First-principles data

Crystal  Symmetry  Case  experiment  Method  Remark  Mean electron mass [m_e]
wolframite-type ScNbO4  P2/c  -  -  DFT (r2SCAN)  -  1.72
MgGeSb2  I-42d  -  -  DFT (PBEsol)  doubtful: the gap is so narrow that the bands may be inverted  0.04
monoclinic HfZrSSe₃  Pm  -  -  OFR2  doubtful  0.55
monoclinic NaAgCd₂In₂S₆  Pm  1/1 superlattice  -  DFT (r2SCAN)  -  0.18
cubic BaSrGaNbO₆  F4̄3m  1/1 superlattice  -  N12  doubtful  1.41
scheelite-type SrMoO₄  I4₁/a  -  -  MS-PBEl  -  2.54
CsRbMgCdSb2  Pm  2 + 2 superlattice  -  DFT (PBEsol)  doubtful: the gap is so narrow that the bands may be inverted  0.24
cubic InCl  Fm3̄m  -  -  DFT (PBEsol)  -  0.25
monoclinic YBiO₄  C2/c  -  -  DFT (PBEsol)  -  0.31
monoclinic KInAs  C2/m  -  -  DFT (PBEsol)  -  0.16
SrTiO3  Amm2  -  SrTiO3 (Pm-3m): electron mass = 1.8 mₑ (roughly, a density-of-states mass, at light doping, below 9 K, from the electronic specific heat, on Nb-doped single crystals)  DFT (PBEsol)  -  0.58
tetragonal MgCdAt₄  I4̄  1/1 superlattice  -  DFT (PBEsol)  -  0.18